Computed values

crystal	space group	system	experiment	theory	calculated VBM–CBM gap [eV]
zinc-blende BeO	-	(1 1 0)-oriented surface, 10.8 Å thick	bulk BeO (P63mc): band gap 10.6 eV	PBEsol	5.84
Ga1 O4 Ta1	#33	(0 1 0)-oriented surface, 4.6 Å thick	bulk Ga1 O4 Ta1 (P2/c): band gap 4.61 eV (powder, diffuse reflectance)	HSE06	5.06
Mg4 Pt2 Y1	#136	(0 0 1)-oriented surface, 8.9 Å thick	-	PBEsol	0.00
LaNiGa	P63/mmc	(11-20) surface, 6.4 Å film	-	r2SCAN	0.00